DFT results

InBN<sub>2</sub> in P-4m2
functional: PET-MAD-S 1.6+D3(BJ) (machine-learned potential)
bulk modulus: 226 GPa

Mg<sub>2</sub>GeZn<sub>2</sub>O<sub>5</sub> in R3m
functional: DFT (r2SCAN)
calculated band gap: 0.82 eV

RbMoTeO6 in P312
functional: PET-OMat-S (machine-learned potential)
shear modulus (Hill average): 14.24 GPa
Young's modulus (Hill average): 38.78 GPa
elastic constant C11: 125.0 GPa
elastic constant C12: 100.3 GPa
elastic constant C13: 14.87 GPa
elastic constant C33: 36.65 GPa

Ba<sub>3</sub>Ta<sub>2</sub>O<sub>8</sub> in R-3m
functional: DFT (r2SCAN)
remark: doubtful
hole mass (harmonic mean over directions): 3.488 m_e

Cs<sub>2</sub>Ag<sub>2</sub>ZrS<sub>3</sub>Se in P1
functional: DFT (PBEsol)
lowest optical phonon at the zone centre (negative if imaginary): 30.17 cm⁻¹
mean electronic relative permittivity: 5.125
long-wavelength refractive index (mean over directions): 2.264

Rh<sub>3</sub>CuAl<sub>2</sub> in P4/mmm
functional: hybrid DFT (HSE06)
formation energy: -0.94 eV/atom

Ta<sub>2</sub>ZrTiSi<sub>2</sub> in C2/m
functional: DFT (r2SCAN)
density of states within about 0.4 eV of the Fermi level: 0.583 states/eV per atom
highest zone-centre vibration of the computed cell: 414.7 cm⁻¹
energy of mixing from TaTiSi and TaZrSi in the I4/mmm structure: 3.898 meV/atom

Y<sub>3</sub>InS in Pm-3m
functional: LAK
volume: 28.4 Å³/atom

Ag<sub>5</sub>Al in P4/mmm, [100] axis strained by +1.5%, remaining dimensions unchanged
functional: r²SCAN+rVV10
density of states within about 0.2 eV of the Fermi level: 0.276 states/eV per atom

ScTa5 in Cmmm
functional: hybrid DFT (HSE06)
calculated band gap: 0.00 eV

Pd2PtSn in P4/mmm
functional: HSE12s
density of states within about 0.4 eV of the Fermi level: 0.253 states/eV per atom

rock-salt NaCl in Fm-3m
functional: WC
volume: 22.1 Å³/atom
observed: volume 22.19 Å³/atom (diffraction)

ZrV<sub>5</sub>C<sub>6</sub> in P4/mmm
functional: hybrid DFT (HSE06)
calculated band gap: 0.00 eV

RbScO2 in P63/mmc, +2% uniaxial strain along [1-100]
functional: DFT (PBEsol)
calculated band gap: 3.39 eV

Al4S2Te3Se in P1
functional: DFT (PBEsol)
bulk modulus: 26 GPa

LiO in P-6m2
functional: AFQMC
cohesive energy: 3.740 eV/atom